Simulation summary

With HSE06, we obtain for CdHgSSe (space group Pmm2, no. 25) ((001) biaxial strain, ε = +3.6%) a computed lowest direct band-gap energy E_dir of 0.732 eV.
Calculations on AuCuSn2 (space group R-3) with PBE+D3(BJ) (remark: doubtful: it includes the strain energy of another functional's geometry) yield a formation energy per atom of -0.11 eV/atom.
Calculations on NaFeO₂ (space group R-3m, no. 166) ((11-20)-layered antiferromagnetic order) with rev-vdW-DF2 yield a total magnetic moment per atom of 0.00 μB/atom.
With LDA, we obtain for Li₂PdO₂ (space group C2/m, no. 12) (remark: doubtful: it includes the strain energy of another functional's geometry) a formation energy per atom of -1.48 eV/atom.
Calculations on Fe₃Co₁₀Ni (space group P3m1, no. 156) with PBEsol yield a formation energy per atom of 0.04 eV/atom.
With LDA, we obtain for In₂Ga₃As₅ (space group I-4m2, no. 119) (ε_[110] = +2.25%, uniaxial) a cell volume per atom of 24.5 Å^3/atom.
With LDA, we obtain for Mg₃Zn₂O₅ (space group R-3m, no. 166) (at 8 GPa) a me* of 0.34 m₀.
Calculations on InGa3Sb3As (space group P3m1) with PBEsol yield a N(E) within ~0.2 eV of EF of 0.067 states/eV per atom.
Calculations on CoAgCu2Al6 (space group P3m1) (+1.6% uniaxial strain along [0001], other dimensions held) with PBEsol (remark: doubtful) yield a strain energy per atom of 3.026 meV/atom.
Calculations on YTaO₄ (space group P-4m2, no. 115) with PBE (remark: doubtful) yield a me* of 0.70 m₀.
With GFN1-xTB (tight binding), we obtain for NbW2MoSe8 (space group Pmm2) (+0.75% biaxial strain in the (010) plane) (remark: doubtful: the average over energy may be far from the value at the Fermi level itself, and can even change the other way) a N(E) within ~0.4 eV of EF of 0.308 states/eV per atom.
Calculations on Zr₅CN₄ (space group I4/m, no. 87) with AM05 (remark: doubtful: it includes the strain energy of another functional's geometry) yield a formation energy per atom of -1.86 eV/atom.
Calculations on TlW6O18 (space group P6mm) with PBEsol yield a crystallographic density Dx of 7.302 g/cm^3, a mean distance to the closest neighbouring atom of 1.951 angstrom, a unit cell dimension a of 7.415 angstrom, a unit-cell edge length c of 7.618 angstrom and a ⟨dNN⟩ (Tl site, 6-fold coordination) of 3.050 angstrom.
With PBE+D3(BJ), we obtain for Cs₂Zn₃N₂Te (space group P6/mmm, no. 191) a formation energy per atom of -0.11 eV/atom.
Calculations on inverse spinel Mg₂SnO₄ (space group Imma, no. 74) (under +1.5% shear between [010] and [001]) with PBE+D3 yield a me* of 0.29 m₀.
With PBEsol, we obtain for In₂Ga₂Sb₃As (space group Pmm2, no. 25) a cell volume per atom of 29.9 Å^3/atom.
Calculations on MnFeNi₂ (space group Imm2, no. 44) ((001) biaxial strain, ε = +1.5%) with PBEsol yield a unit cell dimension a of 3.539 angstrom, a cell parameter along the b axis of 3.539 angstrom, a unit-cell edge length c of 6.882 angstrom, a crystallographic density Dx of 8.792 g/cm^3, a mean distance to the closest neighbouring atom of 2.448 angstrom and a minimum first-shell coordination distance d_min of Mn of 2.442 angstrom.
Measurements on ScAlO3 (Pnma) find a volume of 9.30 Å³/atom (293 K, diffraction). Calculations on ScAlO₃ (space group R-3, no. 148) (R3-ordered, unlike-pair fraction 57%) with SevenNet-l3i5+D3(BJ) (machine-learned potential) yield a cell volume per atom of 10.1 Å^3/atom.
Calculations on ZrMoCSi (space group R3m, no. 160) with PET-OMat-S (machine-learned potential) yield a C44 of 14.08 GPa, a Hill-averaged Poisson ratio of 0.414, a longitudinal sound speed in the polycrystalline material of 5.613 km s⁻¹, a shear sound speed (polycrystalline) of 2.144 km s⁻¹ and a Debye temperature from elastic constants of 296.3 K.
With PBEsol, we obtain for Ga3Al3P5As (space group P3m1) (+0.5% biaxial strain in the (0001) plane) a lattice strain Δd/d0 of the (0001) planes of -0.219 %.
In experiments on unstrained ZnAl2S4 (Fd-3m), the band gap is 3.5 eV (single crystal, 300 K, optical absorption edge). Calculations on spinel ZnAl₂S₄ (ε_[110] = -0.8%, uniaxial) with HSE06@PBE yield a computed bandgap of 3.34 eV.
With r2SCAN, we obtain for SrBaZr2O6 (space group Amm2) a unit cell dimension a of 8.350 angstrom, a cell parameter along the b axis of 5.905 angstrom, a unit-cell edge length c of 5.910 angstrom, a crystallographic density Dx of 5.737 g/cm^3 and a mean distance to the closest neighbouring atom of 2.234 angstrom.
Calculations on InGaAl₂P₄ (space group R3m, no. 160) (ε_[0001] = +0.75%, uniaxial) with LDA yield a me* of 0.33 m₀.
With PBEsol, we obtain for a two-dimensional crystal of WMoS₂Se₂ (both in-plane lattice constants changed by +1.5%) a strain energy per atom of 6.537 meV/atom and an average in-plane stress σ2D (+ tensile, − compressive) of 2.290 N/m.